First-principles data

Formula  Space group  Method  Result  lab value
monoclinic Pd8P2Te  C2/m  r²SCAN  theoretical E_gap 0.00 eV  -
orthorhombic Cs3NaSi4  Cmcm  r²SCAN  nearest-neighbour spacing d(Si–Si) 2.39 Å; shortest Na–Si distance 2.95 Å; shortest Cs–Si distance 3.67 Å; nearest-neighbour spacing d(Cs–Cs) 3.79 Å  -
SnAs3  R-3m  r²SCAN  average Bader charge of Sn 0.69 e; average Bader charge of As -0.23 e  -
monoclinic U2O3Br4  C2/m  r²SCAN+rVV10  electron effective mass along c 3.1 m₀; effective electron mass along a* 42 m₀  -
cubic cesium hexachlorocerate(IV)  Fm-3m  r²SCAN+rVV10  average volume per atom 32.1 Å3/atom  Cs2CeCl6 (P-3m1): volume 32.48 Å³/atom (diffraction)
tetragonal VAu6In  P4/mmm  r²SCAN  absolute value of the spin moment μS at the V site (SOC included) 2.64 Bohr magnetons  -
orthorhombic La3Ge7  Cmmm  r²SCAN  average volume per atom 23.6 Å3/atom  -
tetragonal CaScAl2  P4/mmm  r²SCAN  ε′(633 nm) 2.8; dielectric loss factor ε″ at 633 nm wavelength 25  -